Calculations on NiCuSeTe [R3m] with BLYP yield a DOS within ~0.2 eV of EF of 0.573 states/eV per atom and an average Fermi velocity of 5.336 10⁵ m/s.

With DFT (PBE), we obtain for Ti3Hf2CN4 [R3m] a lattice parameter along the a axis of 3.117 Å and a cell parameter along the c axis of 37.83 Å.

With HSE06@PBE, we obtain for the (111) surface of antifluorite Li2Te [Fm-3m] (14.9 Å film) an ionization potential (IP) of 4.91 eV.

With HSE06@PBE, we obtain for the disodium sulfate-V (001) surface (15.4 Å thick) an electron affinity χ of 1.72 eV.

Calculations on the ordered Ga0.4Al0.6As0.8Sb0.2 (11-20) surface [R3m] (4.1 Å thick) with DFT (PBE) yield an electron affinity χ of 3.69 eV.

Calculations on the point defect C_{N} in w-boron nitride (1-in-18 doping, with -0.75% equibiaxial strain parallel to (0001)) with DFT (PBEsol) yield a ΔE_sub of 4.68 eV.

With DFT (PBE), we obtain for a sheet of TiS2 a calculated energy gap between occupied and unoccupied states of 0.000 eV.

Calculations on a neutral N interstitial in D022 VAl3 [I4/mmm] (36-atom cell, V-rich) with r2SCAN meta-GGA (remark: doubtful: it includes the strain energy of another functional's geometry) yield an E_form of 0.23 eV.

With DFT (PBEsol), we obtain for the (100) face of Bi2Se3 (dibismuth triselenide) [Pnma] (5.8 Å thick) an ionization potential (IP) of 5.47 eV.

Calculations on the (010) surface of HfZrO4 [P21/m] (7.2 Å film) with SevenNet-0 (machine-learned potential) yield a specific surface energy of 0.94 J/m^2.

With DFT (PBEsol), we obtain for ordered Ga1.5Al1.5AsN2 [Cm] a ΔH_mix relative to GaAlN2 (P3m1) and GaAlAs2 (P3m1) of 157.5 meV per atom.

With DFT (PBE), we obtain for AlGa3In2Sb6 [P1] a lattice parameter along the a axis of 4.496 Å, a b lattice parameter of 7.797 Å and a cell parameter along the c axis of 11.89 Å.

Calculations on Ga3Ru [P42/mnm] with PET-OMat-S (machine-learned potential) yield a ΔEf of -0.36 eV per atom.

With optB86b-vdW, we obtain for Cl substituting for Se in MoSSe [P-6m2] (1 in 8) (remark: doubtful: it includes the strain energy of another functional's geometry) a ΔE_sub of 0.42 eV.

With r2SCAN meta-GGA, we obtain for the VTi5C6 (010) surface [C2/m] (13.6 Å thick) a DOS within ~0.2 eV of EF of 0.276 states/eV per atom.

With DFT (PBE), we obtain for the PbAl (100) surface [C2/m] (10.6 Å thick) (remark: doubtful: it includes the strain energy of another functional's geometry) a specific surface energy of 0.40 J/m^2.

Calculations on the wolframite indium orthotantalate (010) surface [P2/c] (17.4 Å thick) with HSE06@PBE yield an electron affinity χ of 3.41 eV.

With SevenNet-0 (machine-learned potential), we obtain for the point defect Al_{Ge} in ordered Ge0.125Si0.875 [R3m] (1/4 substitution) a ΔE_sub of 0.32 eV.

With RPBE, we obtain for the β-tritin tetranitride (0001) surface (3.4 Å thick) an ionization potential (IP) of 5.77 eV. When Sn3N4 (Fd-3m) is measured, the ionisation energy is 5.9 eV (film).

Calculations on the (001) surface of LiF [Fm-3m] (5.9 Å film) with HSE06+D3(BJ) yield an ionization potential (IP) of 9.30 eV. In experiments on LiF (Fm-3m), the ionisation energy is 12 eV (approximate value, top of F 2p valence band).

Calculations on the hexagonal-diamond germanium (10-11) surface (7.7 Å film with H-terminated surfaces) with DFT (PBEsol) yield an ionization potential (IP) of 4.47 eV.

With DFT-LDA, we obtain for substitutional vanadium on the Hf site in Hf2ZrBa3O9 [P4/mmm] (1/4 substitution) a max. atomic spin moment ms of 0.864 μ_B.

Calculations on ordered BiSbSe1.5Te1.5 [Cm] with DFT (PBE) (remark: doubtful) yield a harmonic mean of the directional hole effective masses of 0.394 m₀.

With DFT (PBEsol), we obtain for the ordered Ge0.25Si0.75 (11-20) surface [P3m1] (3.9 Å film with H-terminated surfaces) a film thickness t between the outermost non-hydrogen atom centers of 1.927 Å and a minimum pair distance r_min (H atoms omitted) of 2.338 Å.